When Al4CoNi2Ti (space group Pmmm) (on the lattice of CoNi2CuAl4) is calculated with SCAN, the density of states within about 0.2 eV of the Fermi level is 0.590 states/eV per atom.
When titanium dioxide-II (space group Pbcn) (-1% uniaxial strain along [001]) is calculated with r2SCAN0, the theoretical band gap is 5.33 eV. As measured, TiO2 (Pbcn) has an optical gap of 3.18 eV (nanostructure, roughly, taken as an indirect gap, at an unstated temperature, by EELS and diffuse reflectance, on a nanocrystalline powder).
We ran GW (G₀W₀@LDA) on GaN3ScY (space group P3m1) and found that its theoretical smallest direct gap is 2.809 eV.
When GaHfO6Ta (space group P42nm) (at 7.5 GPa) is calculated with DFT-PBE, the hole mass (harmonic mean over directions) is 1.865 m_e.
We ran DFT-PBEsol on CoNi3Si4 (space group R3) (-1.5% biaxial strain in the (0001) plane, other dimensions held) and found that its density of states within about 0.2 eV of the Fermi level is 0.251 states/eV per atom, its energy relative to the unstrained cell is 7.927 meV/atom and its mean in-plane stress, positive in tension is -7.921 GPa.
When rock salt hafnium nitride is calculated with DFT (LDA), the volume is 11.1 Å³ per atom. Experimentally, it has a volume of 11.53 Å³/atom (diffraction).
When AsGa4N3 (space group Pmm2) is calculated with DFT-PBE, the energy of formation is -0.22 eV per atom.
When Cu4O8SiSn (space group P2/m) (+1.5% biaxial strain in the (001) plane) is calculated with DFT (r2SCAN), the density of states within about 0.4 eV of the Fermi level is 0.494 states/eV per atom.
When GaInN4Sc2 (space group P3m1) (on the lattice of InGaAl2N4) is calculated with DFT-PBE, the lowest optical phonon at the zone centre (negative if imaginary) is 42.87 cm⁻¹.
We ran GFN1-xTB (tight binding) on GeSi2 (space group Cm) and found that its bulk modulus is 80 GPa.
When AuLa4LiO8 (space group Cmmm) (+4.5% uniaxial strain along [001], other dimensions held) is calculated with DFT-PBEsol, the mean distance to the nearest neighbour is 2.246 Å, the shortest distance from Au to its first shell of neighbours is 2.025 Å and the longest distance from Au to its first shell of neighbours is 2.025 Å.
When As2CaCo2 (space group I4/mmm) is calculated with DFT-PBEsol, the volume is 15.8 Å³ per atom.
We ran DFT-PBEsol on Rb4SnS4 (space group P-43m) and found that its energy of formation is -0.97 eV per atom.
We ran DFT-PBEsol on AlGaIn2Se6 (space group Cm) and found that its mean electron mass is 0.15 electron masses.
When AuInSb2 (space group P3m1) is calculated with DFT-PBEsol, the density of states within about 0.2 eV of the Fermi level is 0.535 states/eV per atom and the mean Fermi velocity is 6.476 10⁵ m/s.
We ran DFT-PBE on C2SiZr (space group Cm) (at 6 GPa) and found that its volume is 11.9 Å³ per atom.